{"compound": "alpha-MoB2", "space_group": "P6/mmm", "method": "r2SCAN+D3(BJ)", "mean density of states in a window of roughly ±0.2 eV centred on EF [states/eV per atom]": 0.467, "mean magnitude of the group velocity on the Fermi surface [10⁵ m/s]": 6.805}
{"compound": "tetragonal Al1 Mg1 Sc1 Te4", "space_group": "I-4", "method": "PBE0", "calculated min. direct gap [eV]": 3.242}
{"compound": "rhombohedral Bi1 Ir1 O6 Pb2", "space_group": "R-3", "method": "MACE-MPA-0 (machine-learned potential)", "G_VRH [GPa]": 34.04, "Hill-averaged Young's modulus [GPa]": 90.65, "Poisson's ratio (Hill)": 0.332, "speed of sound (longitudinal, polycrystalline) [km s⁻¹]": 3.661, "transverse elastic wave velocity in the polycrystal [km s⁻¹]": 1.837, "ΘD (elastic) [K]": 248.7}
{"compound": "tetragonal Hf1 Rh1", "space_group": "P4/mmm", "method": "DFT-r2SCAN", "elastic tensor component C44 [GPa]": 54.62}
{"compound": "orthorhombic As2 Cs1 Hg4 Rb1", "space_group": "Pmm2", "method": "DFT-PBEsol", "G_VRH [GPa]": 5.49, "Hill-averaged Young's modulus [GPa]": 15.10, "Poisson's ratio (Hill)": 0.376, "speed of sound (longitudinal, polycrystalline) [km s⁻¹]": 1.904, "transverse elastic wave velocity in the polycrystal [km s⁻¹]": 0.850, "ΘD (elastic) [K]": 89.95}
{"compound": "monoclinic Ag2 Hg1 Pb1 S2 Te2", "space_group": "C2", "method": "DFT-r2SCAN", "volume per atom [Å^3/atom]": 29.7}
{"compound": "Pb2TiSnO6", "space_group": "P4/mmm", "method": "MACE-MPA-0 (machine-learned potential)", "min. optical phonon freq. at Γ (imag. as negative) [1/cm]": -166.2}
{"compound": "monoclinic Br4 Ge1 Mn1", "space_group": "C2/m", "method": "r2SCANh", "maximum local spin moment [μB]": 4.647}
{"compound": "monoclinic Cr2 Mn1 O8 Ti1", "space_group": "Cm", "method": "DFT-HSE06", "magnetic moment per atom [μB/atom]": 0.58}
{"compound": "U3O8", "space_group": "Cmmm", "system": "+1.5% biaxial strain in the (010) plane", "method": "PBEsol+U", "remark": "doubtful: so small a gap may close between the k-points", "calculated bandgap [eV]": 0.03, "lab value": "U3O8 (Amm2): band gap = 1.89 eV (film, UV-vis spectroscopy)"}
{"compound": "monoclinic Ca2 Nb2 O7", "space_group": "C2/m", "system": "+2% (001) biaxial strain", "method": "HSE06+BSE", "binding energy Eb of the lowest-energy direct exciton [eV]": 1.688, "energy of the lowest optically active exciton [eV]": 4.301, "refractive index n at 589 nm with electron-hole interaction": 1.973, "lab value": "unstrained Ca2 Nb2 O7 (P21): refractive index = 2.16 (single crystal, middle principal value)"}
{"compound": "MgTaRuCu", "space_group": "F-43m", "method": "vdW-DF3-opt2", "E_form [eV/atom]": -0.06}
{"compound": "Cs3SO4F", "space_group": "P-43m", "method": "DFT-r2SCAN", "E_form [eV/atom]": -2.22}
{"compound": "tetragonal Cl8 K1 Na1 Tl2", "space_group": "I-4", "system": "ε_[100] = -3%, uniaxial", "method": "DFT-PBEsol", "remark": "doubtful", "reciprocal of the direction-averaged inverse hole effective mass [m_e]": 1.821}
{"compound": "orthorhombic Co6 Cu5 Nb1", "space_group": "Cmmm", "method": "DFT-PBEsol", "magnetic moment per atom [μB/atom]": 0.57}
{"compound": "trigonal ordered Al₀.₈₇₅In₀.₁₂₅N", "space_group": "P-3m1", "method": "DFT-PBEsol", "volume per atom [Å^3/atom]": 9.1}
{"compound": "tetragonal Ge1 Ir1 Rh1 Sc3", "space_group": "I4/mmm", "method": "PET-MAD-S 1.6 (machine-learned potential)", "remark": "doubtful: it relaxed to a cell whose proportions differ from the given one's by over 8%", "G_VRH [GPa]": 26.89, "Hill-averaged Young's modulus [GPa]": 75.19, "elastic tensor component C11 [GPa]": 181.5, "elastic tensor component C12 [GPa]": 76.36, "elastic tensor component C13 [GPa]": 113.8, "elastic tensor component C33 [GPa]": 135.8}
{"compound": "tetragonal Co1 Fe5 Ni2", "space_group": "I4/mmm", "method": "DFT-r2SCAN", "mean density of states in a window of roughly ±0.2 eV centred on EF [states/eV per atom]": 0.539, "near-EF spin polarization [%]": -52.38, "maximum local spin moment [μB]": 2.833}
{"compound": "orthorhombic Ni1 Ru7 Si6 V2", "space_group": "Fmm2", "system": "-0.75% (001) biaxial strain", "method": "MACE-MPA-0 (machine-learned potential)", "volume per atom [Å^3/atom]": 12.6}
{"compound": "orthorhombic Mg4 S1 Se2 Te1", "space_group": "Aem2", "method": "evGW@r2SCAN", "calculated bandgap [eV]": 3.57}
{"compound": "rhombohedral Ge1 Mg2 O6 Zr1", "space_group": "R3", "method": "rigid-ion Morse (force field)", "bulk modulus B [GPa]": 209}
{"compound": "tetragonal Al5 Mg1 Sc4", "space_group": "P4/mmm", "system": "+1.5% (001) biaxial strain", "method": "DFT-HSE06", "mean density of states in a window of roughly ±0.2 eV centred on EF [states/eV per atom]": 0.422, "strain-induced change in total energy [meV per atom]": 1.961, "average in-plane normal stress (+ tensile, − compressive) [GPa]": 1.101}
{"compound": "monoclinic Co1 Nb1 Ta2 Zr2", "space_group": "C2/m", "method": "LDA (VWN)", "mean density of states in a window of roughly ±0.2 eV centred on EF [states/eV per atom]": 0.819}
{"compound": "tetragonal Ho1 Se1", "space_group": "I4/mmm", "system": "ε_[100] = +2%, uniaxial", "method": "PBEsol+SOC", "magnetic moment per atom [μB/atom]": 0.00}
{"compound": "LiZrPdGa", "space_group": "P-43m", "method": "WC", "calculated bandgap [eV]": 0.00}
{"compound": "hexagonal Gd₂O₃", "method": "DFT-PBEsol", "ρ_calc [g/cm3]": 8.677, "avg. NN distance rNN [Å]": 2.299, "a [Å]": 3.705, "cell parameter along the c axis [Å]": 5.835, "minimum nearest-neighbour distance for Gd [Å]": 2.229, "lab value": "Gd2O3 (phase not stated): density = 7.41 g/cm³ (theoretical density)"}
{"compound": "cubic Al1 Nb1 Ni1 Ta1", "space_group": "F-43m", "method": "DFT-r2SCAN", "bulk modulus B [GPa]": 164}
{"compound": "monoclinic O4 Pt1 Ti1", "space_group": "C2/m", "method": "DFT (LDA)", "reciprocal of the direction-averaged inverse hole effective mass [m_e]": 1.805}
{"compound": "tetragonal As2 Co1 La1", "space_group": "P4/nmm", "system": "using the LaCoSb₂ cell parameters", "method": "PBEsol+DMFT", "largest lasting magnetic moment of any d shell in the paramagnetic regime [μB]": 0.674, "maximum instantaneous local moment of a d shell [μB]": 1.548, "quasiparticle mass renormalisation": 1.963}
{"compound": "monoclinic La1 O4 W1", "space_group": "C2/c", "method": "MACE-MPA-0 (machine-learned potential)", "bulk modulus B [GPa]": 122}
{"compound": "rhombohedral Er2 Sb1 Se1", "space_group": "R-3m", "method": "PET-OMat-S (machine-learned potential)", "min. optical phonon freq. at Γ (imag. as negative) [1/cm]": 85.38}
{"compound": "cubic Hg1 I1", "space_group": "F-43m", "system": "at a pressure of 0.5 GPa", "method": "r2SCAN+D3(BJ)", "ρ_calc [g/cm3]": 6.066, "avg. NN distance rNN [Å]": 3.076, "minimum nearest-neighbour distance for Hg [Å]": 3.076, "lab value": "Hg1 I1 (tetragonal, I4/mmm) at ambient pressure: density = 7.7 g/cm³ (X-ray density)"}